Pb2HfSe4 in I4/mmm, No. 139 / revM11 / calculated band gap 5.17 eV
GaNbO4 (gallium niobate) in I-4, No. 82 / PBEsol+U / cell volume per atom 25.0 Å³ per atom; vs expt.: GaNbO4 (C2): volume 12.59 Å³/atom (diffraction)
SrCaAsCl in R3m, No. 160 / PET-OMat-S (machine-learned potential) (remark: without LO-TO splitting) / highest Γ-point phonon frequency 203 cm⁻¹
Hf4N2AsTe in P-6m2, No. 187 / r2SCAN / DOS near EF (about ±0.2 eV) 0.372 states/eV per atom
SnSi6C in Pm / PET-OMat-S (machine-learned potential) / cell volume per atom 18.8 Å³ per atom
CaZn2O3 in Immm, No. 71 / PBEsol / formation energy -1.89 eV/atom
Cd5In2S8 in I-4m2, No. 119 / r2SCAN0 / calculated band gap 3.06 eV
MgZn2SeTe2 in Imm2, No. 44, +2.25% shear strain between [100] and [010] / r2SCAN / calculated minimum direct band gap 2.133 eV
AlGaF6 in R-3 / EV93 / calculated minimum direct band gap 6.969 eV
In5GaAs2Sb4 in C2, No. 5, +1.5% biaxial strain in the (001) plane / SOGGA (remark: without LO-TO splitting) / highest Γ-point phonon frequency 213 cm⁻¹
CsFeF6 in R-3m, No. 166, on the lattice of FrFeF6 / B3LYP / largest atomic spin magnetic moment 2.543 μ_B
Ca2ZnO3 in P-3m1 / AK13 / direction-averaged hole mass mh (harmonic mean) 1.050 m₀
Mg2Al2S3Te2 in P-3m1, No. 164, -2.4% biaxial strain in the (0001) plane / M06 / calculated band gap 3.38 eV
Na2YSbTe4 in P2/m, No. 10 / MS-B86bl (remark: doubtful) / me* 0.19 m₀
CGe2Si5 in P3m1, No. 156 / WC / DOS near EF (about ±0.2 eV) 0.088 states/eV per atom
Zr8FeNi3 in P422, No. 89 / AM05 / DOS near EF (about ±0.4 eV) 1.223 states/eV per atom
CaLaRu2Sn2 in P4mm, No. 99, +3% biaxial strain in the (001) plane / HSE12s / lowest ω_opt(Γ) (< 0 if imaginary) 79.81 cm⁻¹
Li2Ge4Sb5As in Cm, No. 8 / PBEsol / DOS near EF (about ±0.4 eV) 0.161 states/eV per atom / arithmetic mean of the Voigt and Reuss shear moduli 15.19 GPa / modulus of elasticity (Hill average) 40.06 GPa / Hill-averaged Poisson ratio 0.318 / polycrystalline P-wave velocity 3.396 km s⁻¹ / transverse acoustic velocity vT in polycrystalline form 1.754 km s⁻¹
Li2PtO3 (lithium platinate) in C2/m, No. 12 / TM (remark: doubtful: the cell isn't fully relaxed) / cell volume per atom 9.2 Å³ per atom
Hg3ZnSeTe3 in Pmm2, No. 25, +2.4% biaxial strain in the (001) plane / r2SCAN / maximum distance from Zn to its first-shell neighbors 2.698 Å / relative change in the (001) interplanar spacing -3.361 %
Na4Cl3Br in Pm-3m / r2SCAN / ε(0) 6.0
InGaN2 in R-3m, No. 166, -0.8% biaxial strain in the (10-10) plane / r2SCANh / calculated minimum direct band gap 1.862 eV; vs expt.: In0.5Ga0.5N (alloy, wurtzite, P63mc): band gap 1.75 eV (film, 295 K, optical absorption)
F in Fmmm, at 2 GPa / SevenNet-0+D3(BJ) (machine-learned potential) (remark: without LO-TO splitting) / highest Γ-point phonon frequency 1004 cm⁻¹
YMoN3 in Cmcm, No. 63 / PBEsol (remark: without LO-TO splitting) / highest Γ-point phonon frequency 922 cm⁻¹